Computed values

At the WC level, Cs2ClBr (Fm-3m) shows a lowest optical phonon at the zone centre (negative if imaginary) of 66.20 cm⁻¹.

At the SevenNet-l3i5 (machine-learned potential) level, tetragonal Pd-Co-Pt-Ni compound PdCoPt₃Ni₃ (P-4m2, tetragonal) shows an elastic constant C44 of 109.6 GPa.

According to LDA, CeHf (R-3m) (remark: doubtful: it includes the strain energy of another functional's geometry) has a formation energy of 0.20 eV/atom.

At the HSE06@PBE level, orthorhombic ordered Sn₀.₇₅Ge₀.₂₅O₂ (Pmmm, orthorhombic) (biaxially strained by -1.5% in the (001) plane) shows a calculated band gap of 2.90 eV.

According to PBE, rhombohedral ordered In₀.₂Al₀.₈P (R3m, rhombohedral) has a lowest optical phonon at the zone centre (negative if imaginary) of 53.41 cm⁻¹.

According to rSCAN, a sheet of InBr3 (remark: doubtful: it includes the strain energy of another functional's geometry) has a formation energy of -1.15 eV/atom.

At the PBEsol level, cubic Gd-Au-Sn compound GdAuSn (F-43m, cubic) (lattice parameters set to ScAuSn values) shows a bulk modulus of 151 GPa.

At the r2SCAN level, tetragonal MoCSi (I4mm, tetragonal) (biaxially strained by +1.6% in the (001) plane) shows a lowest optical phonon at the zone centre (negative if imaginary) of 156.8 cm⁻¹.

At the rev-vdW-DF2 level, ScBN2 (P-6m2) shows a volume of 14.2 Å³/atom.

At the PBEsol level, cubic Ag₂O (biaxially strained by +0.8% in the (110) plane) shows a volume of 17.3 Å³/atom. In the lab, unstrained Ag2O (Pn-3m) shows a volume of 17.98 Å³/atom (diffraction).

At the PW91 level, cubic potassium copper manganese fluoride (K₂CuMnF₆) (Fm-3m, cubic) shows a density of states within about 0.2 eV of the Fermi level of 0.174 states/eV per atom, a spin polarisation near the Fermi level of 100 % and a largest spin moment on one atom of 4.062 μB.

At the r2SCAN level, cubic TiGeO₄ (F-43m, cubic) (at a pressure of 6 GPa) shows a lowest optical phonon at the zone centre (negative if imaginary) of -145.7 cm⁻¹.

According to PBE, IrCoGeSi (P21) (+3% biaxial strain in the (001) plane) has a lattice constant a of 4.849 Å, a lattice constant b of 4.797 Å, a lattice constant c of 4.625 Å, a density of 10.86 g/cm³, a mean distance to the nearest neighbour of 2.381 Å and a shortest distance from Si to its first shell of neighbours of 2.356 Å.

At the PBEsol level, rhombohedral ordered Sc₀.₄In₀.₄Al₀.₂N (R3m, rhombohedral) (+2.4% biaxial strain in (0001), no Poisson relaxation) shows an energy relative to the unstrained cell of 19.34 meV/atom and a mean in-plane stress, positive in tension of 11.08 GPa.

At the PBEsol level, orthorhombic manganese sulfide (MnS) (Cmc2₁, orthorhombic) (under uniaxial strain of +0.75% in the [100] direction) shows a longest distance from S to its first shell of neighbours of 2.335 Å and a mean transverse strain of -0.257 %.

According to PET-OMAD-S (machine-learned potential), rhombohedral cobalt nickel germanide (Co₃NiGe₄) (R3, rhombohedral) (biaxially strained by +0.8% in the (0001) plane) has a volume of 12.1 Å³/atom.